According to B3LYP, Er-211 (BaEr2CuO5) has a unit cell dimension a of 12.170 Å, a length of lattice vector b of 5.669 Å and a unit-cell edge length c of 7.208 Å. In the lab, BaEr2CuO5 (Pnma) shows a = 12.12, b = 5.613, c = 7.093 Å (diffraction, on the paper's own axes).

According to revPBE+D3, tetragonal Ag<sub>2</sub>KPS<sub>4</sub> in I-42m has a unit cell dimension a of 6.623 Å and a unit-cell edge length c of 7.825 Å. In the lab, it shows a = 6.647, c = 8.169 Å (diffraction).

According to MS2, KV4O10 in Cmcm has a unit cell dimension a of 3.648 Å, a length of lattice vector b of 11.493 Å and a unit-cell edge length c of 18.994 Å. When it is measured, a = 3.678, b = 11.612, c = 18.633 Å (diffraction, on the paper's own axes).

At the HSE06+D3 level, monoclinic Ta<sub>2</sub>Rb<sub>3</sub>AsS<sub>11</sub> in Cc shows a unit cell dimension a of 14.285 Å, a length of lattice vector b of 12.558 Å, a unit-cell edge length c of 9.453 Å and a lattice parameter β of 99.54 deg.

At the vdW-DF-cx level, Ca10Ge16B6O51 in Pba2 shows a unit cell dimension a of 15.117 Å, a length of lattice vector b of 26.371 Å and a unit-cell edge length c of 4.729 Å.

At the DFT (PBE) level, tetragonal Cu<sub>2</sub>CeSi<sub>2</sub> in I4/mmm shows a unit cell dimension a of 4.084 Å and a unit-cell edge length c of 9.835 Å. Experimentally, it has a = 4.105, c = 9.933 Å (ThCr2Si2 type).

According to r²SCAN0, cubic Cd<sub>4</sub>As<sub>2</sub>Br<sub>3</sub> in Pa-3 has a unit cell dimension a of 12.728 Å. Experiment gives Cd4As2Br3 (Pa-3) a = 12.625 Å (150 K, diffraction).

According to optB86b-vdW, monoclinic MoF<sub>5</sub> in C2/m has a unit cell dimension a of 9.529 Å, a length of lattice vector b of 14.274 Å, a unit-cell edge length c of 5.083 Å and a lattice parameter β of 97.25 deg. In the lab, MoF5 (C2/m) shows a = 9.472, b = 14.12, c = 5.086 Å (single crystal, 100 K, single-crystal XRD, on the paper's own axes).

At the PBE+D3 level, cubic CdF<sub>2</sub> shows a unit cell dimension a of 5.445 Å. As measured, CdF2 (Fm-3m) has a = 5.39 Å (cF12).

At the PBE+D3 level, tetragonal ZnEu<sub>2</sub>Ge<sub>2</sub>OS<sub>6</sub> in P-42<sub>1</sub>m shows a unit cell dimension a of 9.309 Å and a unit-cell edge length c of 6.083 Å. In the lab, ZnEu2Ge2OS6 (P-421m) shows a = 9.397, c = 6.159 Å (powder XRD).

According to revPBE+D3, cubic Rh<sub>3</sub>Nb in Pm-3m has a unit cell dimension a of 3.833 Å. In experiments on it, a = 3.865 Å (L1_2).

According to revPBE+D3, orthorhombic CoLuC<sub>2</sub> in Amm2 has a unit cell dimension a of 3.374 Å, a length of lattice vector b of 4.452 Å and a unit-cell edge length c of 5.906 Å. In the lab, it shows a = 3.421, b = 4.488, c = 5.989 Å (295 K, powder X-ray diffraction, on the paper's own axes).